Computed values

LDA gives hcp Co (space group P63/mmc) (spins up-up-down-down) a net moment of 0.00 μB per atom. Experiment gives Co (hcp, P63/mmc) a saturation moment per atom of 1.715 μB (0 K).
PBEsol+DMFT predicts that lanthanum nickel oxide (LaNi₇O₁₂) (space group Im3̄) (9 GPa) has a largest lasting moment of a d shell in the paramagnet of 1.104 μB and a largest instantaneous moment of a d shell of 1.423 μB.
LDA gives scheelite F₄LiLu an energy of formation of -3.92 eV per atom.
optB86b-vdW predicts that vanadium tungsten titanium carbide (V₃WTi₂C₆) (space group P3̄m1) (remark: doubtful: it includes the strain energy of another functional's geometry) has an energy of formation of -0.57 eV per atom.
LDA gives C40 CrSi₂ (-2% axial strain in the [112̄0] direction) a calculated smallest direct gap of 0.548 eV. In the lab, unstrained CrSi2 (P6222) shows a smallest direct gap of 0.67 eV (optical absorption).
PBEsol predicts that Rb₂Si₃Te₅ (space group C2/m) has a bulk modulus of 20 GPa.
optB88-vdW gives C₁₀H₁₄O₄Pt (space group P1̄) (+1% isotropic strain within the (001) plane) a mean electron mass of 2.94 electron masses.
PBEsol gives the Fe-Co compound Fe₇Co₂ (space group P3̄m1) a density of states within about 0.2 eV of the Fermi level of 0.642 states/eV per atom, a spin polarisation near the Fermi level of 13.31 % and a largest spin moment on one atom of 2.539 μB.
r²SCAN+D3(BJ) predicts that Br₂Ca₃Fe₂O₅ (space group I4/mmm) (-3% isotropic strain within the (001) plane) (remark: doubtful: the k-mesh, or the interpolation on it, may be too coarse) has a largest spin moment on one atom of 3.699 μB.
GW (G₀W₀@HSE06) predicts that orthorhombic-I O₂Zr (space group Pbca) (-0.8% isotropic strain within the (001) plane) has a calculated smallest direct gap of 5.889 eV. As measured, unstrained O2Zr (monoclinic, P21/c) has a smallest direct gap of 5.3 eV (electron energy loss spectroscopy).
r2SCAN gives niobium tin bismuth antimonide (Nb₄Sn₄BiSb₃) (space group I4mm) an energy of formation of -0.11 eV per atom.
r²SCAN+D3(BJ) gives CS₂ (space group Pbcn) (remark: doubtful) a mean electron mass of 1.38 electron masses.